Simulation summary

crystal	space group	system	functional	remark	result	measured
CdHgS₄Zn₂	I-42m	uniaxial strain ε = +2% along [001]	HSE06 hybrid DFT	-	strain averaged over the two transverse directions -0.787 %	-
Bi₂FeO₆Ru	P4/mmm	-	DFT (PBEsol)	-	electronic density of states near the Fermi level (within about 0.2 eV) 0.459 states/eV per atom; spin polarization near the Fermi level -49.15 %; largest local spin magnetic moment μ_spin 3.326 μB	-
Sc6Ru4FeCo	P4/mmm	-	r2SCAN meta-GGA	doubtful	volume 16.4 A^3/atom	-
Hg2MgTe3	P-3m1	-	PET-OMat-S (machine-learned potential)	-	lowest Γ-point phonon frequency excluding acoustic modes (imaginary reported as negative) -49.32 cm-1	-
SeTe	P1	uniaxial strain ε = -0.5% along [100]	GLLB-SC	doubtful: the step to a band edge, which was taken from another method's bands, may not hold here	calculated minimum direct energy gap 1.457 eV	unstrained Se0.5Te0.5 (alloy, P3121): optical gap = 0.75 eV (approximate, nominal composition, optical absorption)
Na₂SSe₃Ta₂	P3m1	-	HSE06 hybrid DFT	-	calculated VBM–CBM gap 0.92 eV	-
cubic BaO₃Zr	-	-1% (110) biaxial strain	TM	-	energy relative to the unstrained structure 3.282 meV atom⁻¹; mean in-plane normal stress in the tension-positive convention -3.324 GPa	-
Al₂Ga₃N₆Y	C222	-	RS-DDH	-	calculated minimum direct energy gap 3.882 eV	-
Fe4Al	I4/m	-	PET-OMat-S (machine-learned potential)	-	lowest Γ-point phonon frequency excluding acoustic modes (imaginary reported as negative) 163.3 cm-1	-
C₂₈H₂₄N₂O₄S₄	P-1	pressurized to 1.5 GPa	rVV10	doubtful: the cell isn't fully relaxed	effective mass of electrons 1.74 m₀	-
CuPt₄Zn₃	I4/mmm	(110) plane strained biaxially by +3%, remaining dimensions unchanged	SOGGA	-	electronic density of states near the Fermi level (within about 0.2 eV) 0.299 states/eV per atom	-
PSc	P6₃/mmc	-	PBEsol+SOC	-	electronic density of states near the Fermi level (within about 0.2 eV) 0.176 states/eV per atom	-
Y4SeTe5	C2/m	+1.2% biaxial strain in the (010) plane	r2SCAN meta-GGA	-	energy relative to the unstrained structure 2.127 meV atom⁻¹; mean in-plane normal stress in the tension-positive convention 0.830 GPa	-
AsSTa	P4/nmm	-	MACE-MPA-0 (machine-learned potential)	-	C11 216.9 GPa; C12 219.9 GPa; C13 157.2 GPa; C33 363.1 GPa; C44 47.41 GPa	-
Ta3Rh5	Cmmm	-1.2% biaxial strain in the (010) plane	r2SCAN meta-GGA	-	volume 15.1 A^3/atom	-
AgTi	P4/mmm	-	r2SCAN meta-GGA	-	volume 16.8 A^3/atom	volume = 17.17 Å³/atom (diffraction)
HfTaCN	P3m1	on the lattice of HfMoCN	r2SCAN meta-GGA	-	electronic density of states near the Fermi level (within about 0.2 eV) 0.401 states/eV per atom	-
O₂PbV	R-3m	-	DFT (PBEsol)	without LO-TO splitting	top zone-centre optical mode 477 cm-1	-
BiGaIn₄P₄	R3m	-	DFT (PBEsol)	-	electronic density of states near the Fermi level (within about 0.2 eV) 0.148 states/eV per atom	-
NbNi7	P-6m2	-	PET-OMat-S (machine-learned potential)	-	enthalpy of formation -0.10 eV/atom	-
GaHSiSr	P3m1	+2.4% (10-10) biaxial strain	HSE06 hybrid DFT	-	volume 19.5 A^3/atom	unstrained GaHSiSr (P3m1): volume = 19.00 Å³/atom (diffraction)
CuFeIr₆	P4/mmm	-	HSE12s	-	net magnetic moment μ 0.87 μ_B/atom	-
C₇Ge₈Si	P3m1	-	r2SCAN+rVV10	-	volumetric mass density 5.258 g/cm^3; average nearest-neighbor distance ⟨dNN⟩ 1.941 Å; length of lattice vector a 3.069 Å; lattice constant c 26.84 Å; average of the 3 shortest interatomic distances from the Si site 1.882 Å	-
Hg₃S₆Te₂Zn₅	P3m1	+1% strain along the [0001] axis, no transverse cell relaxation	revPBE0	-	calculated VBM–CBM gap 1.23 eV	-